trigonal Sr2MnZnO2S2 (No. 156) was studied in rSCAN, where its largest single-site spin moment (m_max) equals 4.267 μB.
Within SevenNet-0 (machine-learned potential), tetragonal Ni3HgAl2 (No. 123) is found to have a cell volume per atom of 13.2 Å3/atom.
monoclinic IrSnS (No. 14) was studied in mTASK, where its theoretical energy band gap equals 0.76 eV.
Within PET-OMAD-S (machine-learned potential), monoclinic ordered Ba0.25Sr0.5Ca0.25Ir (No. 6) (1/1 superlattice) is found to have an isotropic shear modulus μ (Hill approximation) of 23.86 GPa, a VRH Young's modulus of 63.79 GPa, a highest Γ-point phonon frequency of the simulation cell of 279.4 cm^-1, a Hill-averaged Poisson ratio of 0.337, a longitudinal wave velocity of the polycrystalline aggregate of 3.352 km s⁻¹ and a polycrystalline shear wave velocity of 1.664 km s⁻¹.
Within PBEsol, rhombohedral TiVN2 (No. 166) (2/2 superlattice) is found to have a cell volume per atom of 8.9 Å3/atom.
Within r2SCAN, hexagonal YSiGe (No. 191) (2/2 superlattice) is found to have a mass per unit volume of 5.145 g cm⁻³, an average nearest-neighbor distance ⟨d_NN⟩ of 2.677 Å, a lattice parameter a of 4.255 Å, a c-axis length of 15.61 Å, an average bond length from Si to its 3 closest atoms of 2.457 Å and an average bond length from Ge to its 3 closest atoms of 2.457 Å.
trigonal ordered Cs0.5Rb0.5ZnSb (No. 164) was studied in r2SCAN, where its formation energy from the elements equals -0.51 eV atom⁻¹.
In experiments on WN2 (R-3m), the volume is 13.18 Å³/atom (diffraction). hexagonal WN2 (No. 187) was studied in optB86b-vdW, where its cell volume per atom equals 9.6 Å3/atom.
tetragonal FeRuAl2 (No. 123) was studied in PBEsol, where its net magnetization equals 0.33 μB per atom.
Within r2SCAN, orthorhombic Ta3Fe (No. 63) is found to have a theoretical energy band gap of 0.00 eV.
Within PBEsol, orthorhombic CoNi3Se2S2 (No. 35) (1/1 superlattice) is found to have a B_0 of 56 GPa.
tetragonal CaMnO2 (No. 123) (1/1 superlattice) was studied in PBEsol (remark: not the ground state), where its theoretical energy band gap equals 0.00 eV.